{"compound": "rhombohedral K₃Cu₃Sb₂", "space_group": "R3̄m", "system": "temperature: 300, doping: 20", "method": "scattering in proportion to the density of states in r2SCAN with spin-orbit coupling", "Seebeck coefficient with 10²⁰ electrons per cm³ at 300 K, with scattering in proportion to the density of states [μV/K]": -94, "Seebeck coefficient with 10²⁰ holes per cm³ at 300 K, with scattering in proportion to the density of states [μV/K]": 244}
{"compound": "cubic Ti₄As₃", "space_group": "I4̄3d", "method": "DFT-PBE", "net magnetic moment [μB/atom]": 0.00}
{"compound": "trigonal GdYF₆", "space_group": "P3̄", "method": "DFT-r2SCAN", "volume [Å³/atom]": 13.7}
{"compound": "monoclinic Li₂TcCl₆", "space_group": "C2/m", "method": "DFT-HSE06", "computed band gap [eV]": 3.26}
{"compound": "orthorhombic Li₂MnN₂H₂", "space_group": "Ibam", "method": "r2SCAN+rVV10", "formation energy [eV/atom]": -0.57}
{"compound": "orthorhombic CuNI", "space_group": "Pnnm", "method": "DFT-HSE06", "computed band gap [eV]": 2.90}
{"compound": "hexagonal Eu₃CuBe₂Ge₃", "space_group": "P6̄m2", "method": "DFT-r2SCAN", "shear modulus [GPa]": 48.1, "Young's modulus [GPa]": 116}
{"compound": "hexagonal TiMnSi", "space_group": "P6̄2m", "method": "DFT-r2SCAN", "computed band gap [eV]": 0.00}
{"compound": "BaPdPo", "space_group": "P63/mmc", "method": "DFT-r2SCAN", "net magnetic moment [μB/atom]": 0.00}
{"compound": "hexagonal Mn₂Fe₂GeP", "space_group": "P6̄", "method": "DFT-r2SCAN", "formation energy [eV/atom]": -0.34}
{"compound": "triclinic La₂NiCrO₆", "space_group": "P1̄", "method": "DFT-r2SCAN", "net magnetic moment [μB/atom]": 0.40}
{"compound": "Ti2NiBeP2", "space_group": "Pmn21", "method": "DFT-r2SCAN", "volume [Å³/atom]": 12.1}
{"compound": "orthorhombic RuOsB₂", "space_group": "Imm2", "method": "DFT-r2SCAN", "density [g/cm³]": 12.73, "cohesive energy [eV/atom]": 6.99, "states at Fermi level [per eV per atom]": 0.272}
{"compound": "cubic K₂LiAlF₆", "observed": "volume 12.06 Å³/atom (diffraction)", "method": "PBE0", "volume [Å³/atom]": 12.2}
{"compound": "monoclinic lithium platinate", "space_group": "C2/m", "method": "DFT-PBE", "volume [Å³/atom]": 9.6}
{"compound": "rhombohedral Ba₂MnTiO₆", "space_group": "R3̄m", "method": "DFT-r2SCAN", "largest atomic moment [μB]": 2.51, "magnetisation [T]": 0.00, "lead of parallel spins over the best other order [meV per magnetic atom]": -11}
{"compound": "orthorhombic Y₂FeSnO₇", "space_group": "Imma", "method": "r2SCAN+U", "largest atomic moment [μB]": 3.63, "magnetisation [T]": 0.35, "size of the spin polarisation at Fermi level [%]": 100, "lead of parallel spins over the best other order [meV per magnetic atom]": 28}
{"compound": "Ni3CuAlSi3", "space_group": "Pmm2", "method": "DFT-r2SCAN", "net magnetic moment [μB/atom]": 0.00}
{"compound": "orthorhombic NaAl₂I₇", "space_group": "Fdd2", "method": "DFT-PBE", "density [g/cm³]": 2.17, "energy above competing phases [meV/atom]": -8, "cohesive energy [eV/atom]": 2.54}
{"compound": "monoclinic Sn₃Se₂Br₂", "space_group": "C2/m", "method": "r2SCAN+rVV10", "volume [Å³/atom]": 29.8}
{"compound": "Na3OsO4", "space_group": "Cmmm", "method": "DFT-r2SCAN", "largest atomic moment [μB]": 0.42, "magnetisation [T]": 0.13, "size of the spin polarisation at Fermi level [%]": 100, "lead of parallel spins over the best other order [meV per magnetic atom]": 10}
{"compound": "scacchite (MnCl2)", "space_group": "R-3m", "method": "DFT-r2SCAN", "volume [Å³/atom]": 23.8}
{"compound": "rhombohedral Mn₃CoGe₄", "space_group": "R3", "method": "DFT-r2SCAN", "formation energy [eV/atom]": -0.04}
{"compound": "orthorhombic EuBi₃O₄Cl₄", "space_group": "Pmm2", "method": "r2SCAN+rVV10", "remark": "the magnetic order is undecided", "largest atomic moment [μB]": 6.02, "magnetisation [T]": 0.32, "lead of parallel spins over the best other order [meV per magnetic atom]": 0.0}